Simulation summary

[r2SCAN] GaSc5N6 in P3m1, lattice parameters set to In5GaN6 values: computed min. direct gap = 2.568 eV
[HSE06@PBE] Ba3BPO3 in P63/mmc, +2% biaxial strain in (0001), no Poisson relaxation: computed min. direct gap = 2.479 eV
[HSE06@PBE] AgKH2S2 in P-4m2, 8 GPa: computed min. direct gap = 2.670 eV
[PBEsol0] Cs2GeCl3I3 in R3m: computed min. direct gap = 1.774 eV
[PBEsol] Al2PAs in R3m, -1.5% biaxial strain in the (0001) plane: computed min. direct gap = 2.052 eV
[PBEsol] rutile germanium dioxide: computed min. direct gap = 1.561 eV [observed: band gap 4.68 eV (rutile, 10 K, optical absorption)]
[HSE06@PBE] H2CdGeO4 in Pm, biaxial ε∥ = +0.5%, (001) plane: computed min. direct gap = 3.127 eV
[PBEsol] cadmium thiogallate (CdGa2S4) in Fd-3m, +2.4% axial strain in the [001] direction: computed min. direct gap = 1.548 eV [observed: unstrained CdGa2S4 (thiogallate, I-4): smallest direct gap 3.25 eV (300 K, forbidden transition, optical)]
[PBE0] Zr2BiLiSe6 in Pmm2, 1.5 GPa: computed min. direct gap = 2.349 eV
[GW (G₀W₀@PBE)] ordered In0.25Al0.75N in Pm, biaxial ε∥ = +4.5%, (001) plane: computed min. direct gap = 2.862 eV
[PBE0] TiSi2O6 in C2, -0.8% biaxial strain in the (001) plane: computed min. direct gap = 6.898 eV
[PBE0@PBE] Cd3BeSe2Te2 in P3m1: computed min. direct gap = 1.788 eV
[HSE06@PBE] ordered Mg0.75Zn0.25S in Pm-3m: computed min. direct gap = 1.270 eV
[PBEsol] tricalcium tungstate (Ca3WO6) in R-3: computed min. direct gap = 3.398 eV
[PBE0@PBE] Ga2AlN3 in P3m1: computed min. direct gap = 4.292 eV [observed: Ga2AlN3 (alloy, P63mc): band gap 4.09 eV (film, photoluminescence peak)]
[GFN1-xTB (tight binding)] ordered MoS0.25Se1.75 in P3m1, biaxial ε∥ = -0.8%, (0001) plane (remark: doubtful: it relaxed to a cell whose proportions differ from the given one's by over 8%): computed min. direct gap = 0.746 eV
[PBE] ordered Sc0.5In0.5N in R-3m: computed min. direct gap = 2.288 eV
[HSE06@PBE] germanium tetrabromide (GeBr4) in P-43m, biaxial ε∥ = +1.5%, (001) plane: computed min. direct gap = 3.629 eV
[r2SCAN+rVV10] GeSc2Se4, two-dimensional structure: computed min. direct gap = 0.853 eV
[GLLB-SC] ScBiSTe2, two-dimensional structure, ε_biax = +2% in plane: computed min. direct gap = 1.545 eV
[PBE] M'-yttrium tantalate in P2/c, -2% axial strain in the [010] direction: computed min. direct gap = 4.379 eV [observed: unstrained YTaO4 (C2/c): optical gap 5.0 eV (single crystal, absorption edge from Tauc plots of polarized transmittance)]
[GW (G₀W₀@PBE)] Al2SeS in R3m: computed min. direct gap = 3.554 eV
[PBE0@PBE] Li3KGeO4 in P-1, biaxial ε∥ = -0.5%, (001) plane: computed min. direct gap = 6.230 eV
[PBE] tungsten disulfide (WS2), two-dimensional structure: computed min. direct gap = 1.949 eV
[revPBE+D3(BJ)] strontium fluoride (SrF2) in Pnma: computed min. direct gap = 7.211 eV
[PBEsol+D3] MgZnO2 in P3m1, +1% biaxial strain in the (0001) plane: computed min. direct gap = 1.841 eV [observed: MgZnO2 (alloy, P63mc): band gap 4.5 eV (film)]
[HSE03] ordered Sn0.375Si0.625 in P-43m: computed min. direct gap = 0.999 eV
[r2SCAN0] Y2InGaO6 in P-6m2: computed min. direct gap = 5.346 eV
[PBE+D3(BJ)] zinc silicon nitride (ZnSiN2) in R3m: computed min. direct gap = 0.743 eV
[HSE06] ordered ZrS1.25Se0.75, two-dimensional structure: computed min. direct gap = 1.474 eV
[LDA] Ca3ZnO4 in R-3m: computed min. direct gap = 3.531 eV
[HSE06] ordered Cd0.5Zn0.5S in P3m1, biaxial ε∥ = +3%, (0001) plane: computed min. direct gap = 2.545 eV